Calculations on RuWBr6 (ruthenium tungsten bromide) in P-31m with r²SCAN+U+rVV10 yield an average volume per atom of 27.7 Å³ per atom.

Calculations on CoGeTe in Pbca with r²SCAN+rVV10 yield an average volume per atom of 17.5 Å³ per atom.

In the lab, Cs3As (P63cm) shows a volume of 46.77 Å³/atom (293 K, diffraction). With r²SCAN, we obtain for Cs3As (cesium arsenide) in P6_3/mmc an average volume per atom of 48.8 Å³ per atom.

Calculations on CsFeSbBr6 in P-1 with r²SCAN+rVV10 yield an average volume per atom of 34.0 Å³ per atom.

Calculations on Cs2Cr3S4 in Cm with r²SCAN yield an average volume per atom of 27.4 Å³ per atom.

Calculations on RbFe2Cl6 (rubidium iron chloride) in P3m1 with r²SCAN+U yield an average volume per atom of 28.8 Å³ per atom.

With r²SCAN, we obtain for Lu12Ni5Zn2 in Imm2 an average volume per atom of 21.9 Å³ per atom.

As measured, SrTa2O6 (Pnma) has a volume of 13.12 Å³/atom (diffraction). Calculations on SrTa2O6 (strontium tantalum oxide) in Cmcm with r²SCAN yield an average volume per atom of 14.3 Å³ per atom.

When Cs2ZrF6 (P-3m1) is measured, the volume is 19.81 Å³/atom (diffraction). With r²SCAN, we obtain for Cs2ZrF6 in P-3m1 an average volume per atom of 19.7 Å³ per atom.

With r²SCAN, we obtain for Sr2GaNbO6 (strontium gallium niobium oxide) in I4/m an average volume per atom of 12.3 Å³ per atom.

With r²SCAN, we obtain for AgBaF5 (silver barium fluoride) in P-1 an average volume per atom of 18.1 Å³ per atom.

When K2MoO4 (C2/m) is measured, the volume is 18.21 Å³/atom (diffraction). With r²SCAN, we obtain for K2MoO4 (potassium molybdenum oxide) in Fd-3m an average volume per atom of 17.4 Å³ per atom.

With r²SCAN, we obtain for Zn5Te4S in R3m an average volume per atom of 26.7 Å³ per atom.

With r²SCAN+rVV10, we obtain for Na3TaSe2S2 in Fmm2 an average volume per atom of 24.0 Å³ per atom.

With r²SCAN, we obtain for the Sr-Au-Cd compound Sr2Au3Cd14 in R-3m an average volume per atom of 22.5 Å³ per atom.

With r²SCAN, we obtain for the V-Zn compound VZn6 in C2/m an average volume per atom of 14.6 Å³ per atom.

With GGA-PBE, we obtain for Dy2GeTe in P63/mmc (no spin) an average volume per atom of 27.8 Å³ per atom.

With r²SCAN, we obtain for ordered Cs0.5K0.5MnN2 in F-43m an average volume per atom of 15.8 Å³ per atom.

In the lab, MnS (F-43m) shows a volume of 21.95 Å³/atom (diffraction). With GGA-PBE, we obtain for MnS (manganese sulfide) in P4/nmm an average volume per atom of 23.3 Å³ per atom.

Calculations on SeOCl2 in P-1 with r²SCAN+rVV10 yield an average volume per atom of 24.1 Å³ per atom.

When Sr (Fm-3m) is measured, the volume is 56.32 Å³/atom (diffraction). Calculations on face-centered cubic Sr (nonmagnetic calculation) with r²SCAN+rVV10 yield an average volume per atom of 55.7 Å³ per atom.

Calculations on Cs2LiAlF6 (cesium lithium aluminum fluoride) in Fm-3m with HSE yield an average volume per atom of 15.6 Å³ per atom.

Calculations on PtIBr in Cm with r²SCAN+rVV10 yield an average volume per atom of 30.4 Å³ per atom.

With r²SCAN, we obtain for ZrTi2N (zirconium titanium nitride) in C222_1 an average volume per atom of 15.3 Å³ per atom.

With r²SCAN+U, we obtain for Li5Mn3F12 (lithium manganese fluoride) in P-1 an average volume per atom of 10.4 Å³ per atom.

When K2AgF4 (Cmce) is measured, the volume is 17.95 Å³/atom (200 K, diffraction). With r²SCAN, we obtain for monoclinic K2AgF4 an average volume per atom of 17.3 Å³ per atom.

Calculations on Gd15YO20Se4 in P3m1 with r²SCAN yield an average volume per atom of 16.0 Å³ per atom.

In experiments on Sr2PdO3 (Immm), the volume is 15.05 Å³/atom (diffraction). With r²SCAN+rVV10, we obtain for Sr2PdO3 in Immm an average volume per atom of 14.9 Å³ per atom.

Calculations on V4Os3Si in Im-3m (no spin) with r²SCAN yield an average volume per atom of 13.3 Å³ per atom.

Calculations on AgMnCrO4 (silver manganese chromium oxide) in Imma with r²SCAN yield an average volume per atom of 11.2 Å³ per atom.

Calculations on ScAlF6 in Fm-3m with HSE yield an average volume per atom of 13.9 Å³ per atom.

In the lab, SrMnO3 (P63/mmc) shows a volume of 11.64 Å³/atom (diffraction). Calculations on cubic perovskite SrMnO3 with r²SCAN yield an average volume per atom of 10.9 Å³ per atom.